{"formula": "GaIn3TeS3", "sg": "Pm", "xc": "HSE06 hybrid DFT", "calculated largest eigenvalue gap in the neighborhood of the Fermi level [eV]": 1.816, "calculated ε(lowest unoccupied) − ε(highest occupied) [eV]": 1.816}
{"formula": "hafnia (HfO2)", "sg": "Pmn2_1", "xc": "GGA-PBEsol", "ΔHf [eV atom⁻¹]": -3.53, "measured": "HfO2 (monoclinic, P21/c): formation enthalpy -1144.7 kJ/mol, or -3.9547 eV/atom (298 K)"}
{"formula": "NbTi4CN4", "sg": "R3m", "case": "V_N^{×} center (site 2 of 4), supercell size: 40 atoms, reference: pure elements", "xc": "SOGGA11", "remark": "doubtful: it includes the strain energy of another functional's geometry", "ΔEf [eV]": 2.45}
{"formula": "Au4In3Sn3Sb2", "sg": "Cm", "case": "neutral Sn-on-Au antisite (next to 5 In and 3 Sb), 36-atom cell", "xc": "vdW-DF-C09", "electronic density of states near the Fermi level (within about 0.4 eV) [states/eV per atom]": 0.417}
{"formula": "CaPdIn4", "sg": "P21/m", "case": "neutral Pd vacancy, 24-atom cell", "xc": "DFT-LDA", "electronic density of states near the Fermi level (within about 0.4 eV) [states/eV per atom]": 0.407}
{"formula": "NbCs2SBr5", "sg": "I4mm", "case": "O_S center, 1 out of 4", "xc": "HSE06 hybrid DFT", "calculated largest eigenvalue gap in the neighborhood of the Fermi level [eV]": 2.432, "calculated ε(lowest unoccupied) − ε(highest occupied) [eV]": 2.432}
{"formula": "PdIrGe2", "sg": "Pmn2_1", "xc": "HSE06 hybrid DFT", "electronic density of states near the Fermi level (within about 0.4 eV) [states/eV per atom]": 0.144}
{"formula": "iron digermanide (FeGe2)", "sg": "I4/mcm", "xc": "HSE06 hybrid DFT", "calculated band gap Eg [eV]": 0.00, "measured": "band gap 0 eV (metallic, no gap)"}
{"formula": "HfPt2Cu", "sg": "I4/mmm", "xc": "PET-MAD-S 1.6 (machine-learned potential)", "K0 [GPa]": 180}
{"formula": "NbTa7C4", "sg": "P3m1", "case": "Ge_C center (site 4 of 4), 1 out of 16", "xc": "r2SCAN meta-GGA", "remark": "doubtful", "energy of substitution [eV]": 5.20}
{"formula": "AlAgZr", "sg": "P-62m", "xc": "GGA-PBEsol", "remark": "without LO-TO splitting", "highest phonon wavenumber at q = 0 (without LO–TO splitting) [1/cm]": 320}
{"formula": "Nb2GaC", "sg": "R3m", "case": "neutral Ga vacancy, 28-atom cell, from the pure elements", "xc": "r2SCAN meta-GGA", "ΔEf [eV]": 2.80}
{"formula": "W4V8Zr4C7N", "sg": "Fmm2", "xc": "r2SCAN meta-GGA", "C–neighbour distance averaged over the 6 closest atoms [angstrom]": 2.197}
{"formula": "AlRh5", "case": "(101) film, thickness ≈ 11 Å, indexed as {331} in the underlying cubic cell, Co substituted for the outermost Rh", "xc": "GGA-PBEsol", "electronic density of states near the Fermi level (within about 0.2 eV) [states/eV per atom]": 1.346, "spin polarization around the Fermi energy [%]": -13.01, "maximum local spin moment [μ_B]": 2.001}
{"formula": "Al3GaIn2N6", "sg": "R3", "xc": "r2SCAN meta-GGA", "lattice parameter a [angstrom]": 5.643, "cell length c [angstrom]": 15.94}
{"formula": "IrPS3Se", "sg": "C2/m", "case": "sheet, 2 layers", "xc": "HSE06+D3", "ionization potential (IP) [eV]": 6.40}
{"formula": "AuRhMg2(110)", "sg": "Fm-3m", "case": "d_slab = 4.5 Å", "xc": "r2SCAN meta-GGA", "calculated band gap Eg [eV]": 0.00}
{"formula": "AlIrTcTa(110)", "sg": "F-43m", "case": "d_slab = 6.5 Å", "xc": "r2SCAN+SOC", "vacuum work function [eV]": 4.71}
{"formula": "H4CoO2Br2", "sg": "C2/m", "case": "I_Br center, 1 out of 6", "xc": "GGA-PBEsol", "lattice parameter a [angstrom]": 9.131, "lattice constant b [angstrom]": 8.423, "cell length c [angstrom]": 3.758, "⟨dNN⟩ (dopant site, 2-fold coordination) [angstrom]": 2.355, "relative variation of the volume per atom [%]": 3.237}
{"formula": "SnPbLa2O6", "sg": "R3", "case": "V_Pb^{×} center, 40 atoms/cell", "xc": "HSE06 hybrid DFT", "calculated ε(lowest unoccupied) − ε(highest occupied) [eV]": 1.920}
{"formula": "In5N2P2Sb", "sg": "I-4m2", "xc": "GGA-PBEsol", "electronic density of states near the Fermi level (within about 0.4 eV) [states/eV per atom]": 0.217}
{"formula": "β-magnesium molybdate", "case": "Pb_Mo center (site 1 of 2), 1 out of 4", "xc": "HLE17", "onset energy of strong light absorption (abs. coeff. 10/μm) [eV]": 3.746, "power reflection coefficient at 589 nm [%]": 13.26, "refractive index at a wavelength of 589 nm": 2.145, "extinction coefficient at 589 nm": 0.015, "refractive index at a wavelength of 193 nm": 1.879, "extinction coefficient at 193 nm": 0.756}
{"formula": "B2 RuTi", "sg": "Pm-3m", "case": "Na_Ti center, 12.5% Na-doped", "xc": "AM05", "electronic density of states near the Fermi level (within about 0.4 eV) [states/eV per atom]": 0.499}
{"formula": "Ag2MgSiS4", "sg": "I-42m", "case": "V_Mg^{×} center, 32 atoms/cell", "xc": "PBEsol+D3(BJ)", "total spin moment ms of the cell [μ_B]": 0.054, "maximum local spin moment [μ_B]": 0.003}
{"formula": "Nb5Ta2(0001)", "sg": "R-3m", "case": "d_slab = 13.3 Å", "xc": "DFT-LDA", "remark": "doubtful: it includes the strain energy of another functional's geometry", "E_surf [J m-2]": 3.04}
{"formula": "GaAlS2Se", "sg": "Cc", "xc": "PET-OMat-S (machine-learned potential)", "V/N [A^3/atom]": 25.5}
{"formula": "ZrYGe(100)", "sg": "P4/nmm", "case": "d_slab = 16.5 Å", "xc": "HSE12s", "vacuum work function [eV]": 3.58}
{"formula": "AlPt7", "sg": "Fm-3m", "xc": "r2SCAN+SOC", "electronic density of states near the Fermi level (within about 0.4 eV) [states/eV per atom]": 0.902}
{"formula": "Ir4Mn(001)", "sg": "I4/m", "case": "d_slab = 3.8 Å", "xc": "PBEsol+DMFT", "remark": "not the ground state", "maximum long-time d-shell magnetic moment in the paramagnetic phase [μ_B]": 4.029, "instantaneous d-shell moment (maximum over sites) [μ_B]": 4.112}
{"formula": "CdHgTe2", "sg": "P3m1", "case": "neutral Cd-on-Te antisite (site 6 of 6), 36-atom cell, from the pure elements", "xc": "r2SCAN meta-GGA", "ΔEf [eV]": 2.09}
{"formula": "Co3IrRu(010)", "sg": "Imm2", "case": "d_slab = 7.1 Å", "xc": "BEEF-vdW", "electronic density of states near the Fermi level (within about 0.2 eV) [states/eV per atom]": 1.596, "spin polarization around the Fermi energy [%]": -19.24, "maximum local spin moment [μ_B]": 1.514}
{"formula": "Sc2TeSe", "sg": "R3m", "case": "P substituting for Te, 1 in 7", "xc": "r2SCAN+SOC", "remark": "doubtful: it includes the strain energy of another functional's geometry", "energy of substitution [eV]": -0.25}